formula; space group; system; theory; remark; result; experimental value
zircon VScO4; -; -; AM05; -; volume 11.8 Å³ per atom; volume = 11.79 Å³/atom (296 K, diffraction)
orthorhombic Al2GaCuRh2Hf3(010) slab; Amm2, no. 38; 18.5 Å film; LDA; doubtful: it includes the strain energy of another functional's geometry; surface energy 2.60 J/m²; -
monoclinic MnKF4; P21/c, no. 14; neutral K self-interstitial, 24-atom cell; r²SCAN; -; largest shift of a host atom 1.810 Å; -
tetragonal Ir8Ta; I4/mmm, no. 139; -; MS-PBEl; doubtful: it includes the strain energy of another functional's geometry; energy of formation -0.24 eV per atom; -
orthorhombic AuYLaSi3; Fmmm, no. 69; La-site Ca, 1 in 4; HISS; -; density of states within about 0.4 eV of the Fermi level 0.268 states/eV per atom; -
monoclinic PtTa5(110) slab; C2/m, no. 12; 6.3 Å film; HSE; -; work function 3.90 eV; -
ramsdellite TiO2; -; Ti-site Hf, 1 in 8; r²SCAN; -; "lattice constant a 9.507 Å; lattice constant b 2.997 Å; lattice constant c 4.917 Å; mean distance from the doped site to its 6 nearest neighbours 2.065 Å; change in volume per atom 3.009 %"; -
trigonal CrCdTlCl6; P312, no. 149; neutral Cl self-interstitial, 27-atom cell, from the pure elements; GAM; doubtful: it includes the strain energy of another functional's geometry; defect formation energy 1.25 eV; -
orthorhombic Zn2AuPd6(010) slab; Fmmm, no. 69; 10.9 Å film; r²SCAN; -; work function 4.85 eV; -
CsTl2NbTe4; I-42m; (100) surface, 16.4 Å film; HSE; -; ionization potential 5.59 eV; -
GeBiSbTe4; Pm; -; r2SCAN+rVV10; -; "lattice constant a 7.425 Å; lattice constant b 4.283 Å; lattice constant c 14.34 Å; density 6.761 g/cm³; mean distance to the nearest neighbour 2.957 Å; β of the conventional cell 100.1 °"; -
trigonal Sn6In2CuAu3(10-10) slab; P-3m1, no. 164; 11.4 Å film; r²SCAN; -; surface energy 0.54 J/m²; -
hexagonal ZnRhY; P-62m, no. 189; -; r2SCAN+rVV10; -; energy of formation -0.73 eV per atom; -
hexagonal CdCuGd(10-10) slab; P-62m, no. 189; 12.8 Å film; GGA-PBEsol; -; work function 3.20 eV; -
CuZnF5; C2/c; -; PBEsol+DMFT; not the ground state; "largest lasting moment of a d shell in the paramagnet 1.826 μB; largest instantaneous moment of a d shell 1.867 μB"; -
monoclinic SnNaF2Br; P21/m, no. 11; -; LDA; -; calculated smallest direct gap 3.072 eV; -
BaPbHf2O6; Fm-3m; -; r²SCAN; -; mean electron mass 0.38 electron masses; -
monoclinic CuAgCo2; Cm, no. 8; neutral Co-on-Cu antisite defect, 36-atom cell; r²SCAN; -; "density of states within about 0.4 eV of the Fermi level 0.604 states/eV per atom; spin polarisation near the Fermi level -57.76 %; net spin moment of the cell 35.04 μB; largest spin moment on one atom 1.995 μB"; -
tetragonal Cs2SeF4Cl2(101) slab; I4/m, no. 87; 11.6 Å film; HISS+SOC; -; calculated smallest direct gap 4.402 eV; -
Ti2RhC; R-3m; neutral Rh vacancy, 28-atom cell; r²SCAN; -; "mean outward shift of the defect site's first shell of neighbours 0.019 Å; largest shift of a host atom 0.048 Å"; -
triclinic SnWTa2S8; P1, no. 1; S-site Se (site 4 of 8), 1 in 16; rVV10; -; "lattice constant a 3.414 Å; lattice constant b 6.008 Å; lattice constant c 12.63 Å; mean distance from the doped site to its 3 nearest neighbours 2.672 Å; change in volume per atom 0.706 %"; -
tetragonal AgAuMn(110) slab; I4mm, no. 107; 11.8 Å film; LDA; -; "spin polarisation near the Fermi level -29.24 %; largest spin moment on one atom 4.123 μB"; -
tetragonal GaV4Ge; P4/mmm, no. 123; -; HSE; -; density of states within about 0.4 eV of the Fermi level 0.433 states/eV per atom; -
orthorhombic GeO2(100) slab; Pnma, no. 62; 4.8 Å film; r²SCAN; -; ionization potential 7.66 eV; -
monoclinic VNbHf2N4; Cm, no. 8; neutral N-site vacancy (next to 4 Hf, 1 Nb and 1 V), 32-atom cell, from the pure elements; OFR2; doubtful: it includes the strain energy of another functional's geometry; defect formation energy 3.58 eV; -
orthorhombic GaInSSe(100) slab; Pmn21, no. 31; 11.7 Å film; HSE; -; calculated band gap 2.03 eV; -
orthorhombic ZrHfAs2S2(100) slab; Imm2, no. 44; 3.6 Å film; HSE; -; ionization potential 3.91 eV; -
tetragonal Pt9Y2Sb; P4/mmm, no. 123; Y-site Lu, 1 in 4; AM05; -; density of states within about 0.4 eV of the Fermi level 0.513 states/eV per atom; -
La3Pd; Cmcm; -; LDA; -; density of states within about 0.4 eV of the Fermi level 1.383 states/eV per atom; -
trigonal CoIr; P-3m1, no. 164; -; PBEsol+DMFT; -; "largest lasting moment of a d shell in the paramagnet 0.790 μB; largest instantaneous moment of a d shell 1.639 μB; mass enhancement of the quasiparticles 1.998"; -
rhombohedral PtRu; R-3m, no. 166; -; r²SCAN; -; energy of formation -0.02 eV per atom; -
monoclinic AgCa5; C2/m, no. 12; neutral Ag self-interstitial, 36-atom cell; LDA; -; density of states within about 0.4 eV of the Fermi level 1.064 states/eV per atom; -